Within DFT-PBEsol, a neutral missing Br atom (VBr) in Cs2CuAuCl2Br4 (space group I4/mmm) (30-atom cell) is found to have a total magnetization of the cell of 1 μB and a maximum spin magnetic moment on a single atom of 0.325 μB.
Within DFT-PBEsol, HfAl3 (space group Fmmm) (remark: doubtful: two programs disagree under PBEsol) is found to have an imaginary refractive index (589 nm) of 2.843.
Within HISS, a neutral missing Si atom (VSi) in YPd5Si (space group P4/mmm) (28-atom cell) is found to have a density of states within about 0.4 eV of the Fermi energy of 0.221 states/eV per atom.
Within HISS+SOC, TiNb2Mo3 (space group Amm2) is found to have a density of states within about 0.2 eV of the Fermi energy of 0.805 states/eV per atom.
A neutral missing Ga atom (VGa) in Mg2AuGaSe4 (space group I-42m) (32-atom cell) was studied in MGGAC (remark: doubtful: the moment doesn't fit the electron count, so bands are partly filled on this k-mesh), where its total magnetization of the cell equals 1.606 μB and its maximum spin magnetic moment on a single atom equals 0.182 μB.
Within r²SCAN+rVV10+SOC, the (0001) surface plane of Pt3Pd2Zn4 (space group P-3m1) (8.0 Å film) (remark: doubtful) is found to have a density of states within about 0.2 eV of the Fermi energy of 0.282 states/eV per atom.
Within hybrid DFT (HSE06), Ni at the Co position (NiCo) in Ta9Co2S6 (space group P-62m) (1 in 4) is found to have a density of states within about 0.4 eV of the Fermi energy of 0.347 states/eV per atom.
Within DFT-PBEsol, Nb2WSi3Ge3 (space group C2) is found to have a bulk modulus B_0 of 185 GPa.
Within vdW-DF-C09, Ba3Zn2P4 (space group C2/m) is found to have a volume of 25.1 A^3/atom.
Within DFT-PBEsol, the (100) surface plane of MgTl2SiTe4 (space group I-42m) (4.2 Å film) is found to have an EA of 4.22 eV.
Within DFT (r2SCAN), a neutral Ti-on-Nb antisite (TiNb) in K3TiNb2O9 (space group P-3m1) (30-atom cell, from the pure elements) is found to have a ΔE_f of 1.63 eV.
Within DD-RSH-CAM, MgZn3Se4 (space group P-43m) is found to have a theoretical maximum bandgap in the neighbourhood of the Fermi energy of 3.239 eV and a theoretical gap between the highest occupied and lowest unoccupied levels of 3.239 eV.
Within DFT-PBEsol, the (100) surface plane of Ir8Rh2Co (space group C2/m) (13.2 Å film) is found to have an E_vac − E_F of 5.01 eV.
In experiments on Pu (P21/m), the volume is 20.04 Å³/atom (diffraction). Pu (space group Fddd) was studied in DFT-PBEsol, where its volume equals 16.8 A^3/atom.
ZrTi2V3C6 (space group P-1) was studied in hybrid DFT (HSE06), where its density of states within about 0.4 eV of the Fermi energy equals 0.319 states/eV per atom.
As measured, undoped SiC (8H, P63mc) has a band gap of 2.86 eV (indirect, exciton gap). Pb substituting for Si (site 2 of 4) in 8H-SiC (space group P63mc) (3.12% Pb) was studied in DD-PBE0, where its theoretical maximum bandgap in the neighbourhood of the Fermi energy equals 2.407 eV and its theoretical gap between the highest occupied and lowest unoccupied levels equals 2.407 eV.